Simulation summary

- NpAsTe (P4/nmm), +3% uniaxial strain along [001]: DFT-PBEsol density of states N(E) averaged over approximately EF ± 0.2 eV 2.546 states/eV per atom, near-EF spin polarization 92.77 %, highest spin magnetic moment among all atomic sites 3.427 μ_B, total energy per atom referenced to zero strain 3.977 meV/atom, tension-positive uniaxial stress 1.917 GPa
- ZnPd2Ba (Pmmn, no. 59): AM05 (remark: doubtful) density of states N(E) averaged over approximately EF ± 0.2 eV 0.410 states/eV per atom
- Fe2BaSe4 (I4/m, no. 87): r2SCAN+rVV10 (remark: not the ground state) density of states N(E) averaged over approximately EF ± 0.2 eV 0.373 states/eV per atom, near-EF spin polarization 82.80 %, highest spin magnetic moment among all atomic sites 2.644 μ_B [measured: ordered moment = 2.09 μB (for Fe, at 2 K, by neutron diffraction, on a powder)]
- BiSc3S2 (Immm, no. 71): DFT-PBEsol density of states N(E) averaged over approximately EF ± 0.2 eV 0.494 states/eV per atom
- GaPt6Mg (P4/mmm, no. 123): r2SCAN+SOC density of states N(E) averaged over approximately EF ± 0.2 eV 0.675 states/eV per atom
- Au3Zr5 (P4/mmm, no. 123): PBEsol+SOC density of states N(E) averaged over approximately EF ± 0.2 eV 0.749 states/eV per atom
- Si2CGe (C2/m, no. 12): LDA (VWN) (remark: doubtful: a label or description may not fit the structure that was computed) density of states N(E) averaged over approximately EF ± 0.2 eV 0.269 states/eV per atom
- Al2Lu6O (Fm-3m, no. 225): DFT-r2SCAN density of states N(E) averaged over approximately EF ± 0.2 eV 0.799 states/eV per atom
- CaMg2Ge2 (I4/mmm): DFT (LDA) density of states N(E) averaged over approximately EF ± 0.2 eV 0.362 states/eV per atom
- Pd6Sc2B (Fm-3m, no. 225): DFT-r2SCAN density of states N(E) averaged over approximately EF ± 0.2 eV 0.683 states/eV per atom
- Cu2SrGeSb2 (P-3m1, no. 164), at the lattice parameters of SrCu2SnSb2: DFT-r2SCAN density of states N(E) averaged over approximately EF ± 0.2 eV 0.153 states/eV per atom, GH 17.06 GPa, VRH-averaged elastic modulus E 45.29 GPa, C11 88.77 GPa, C12 51.52 GPa, C13 25.84 GPa
- NbW2S5Te (Cm), -1.5% biaxial strain in the (010) plane, other dimensions held: r2SCAN+D3(BJ) density of states N(E) averaged over approximately EF ± 0.2 eV 0.343 states/eV per atom, total energy per atom referenced to zero strain 4.280 meV/atom, average of the two in-plane principal stresses (tension taken as positive) -2.224 GPa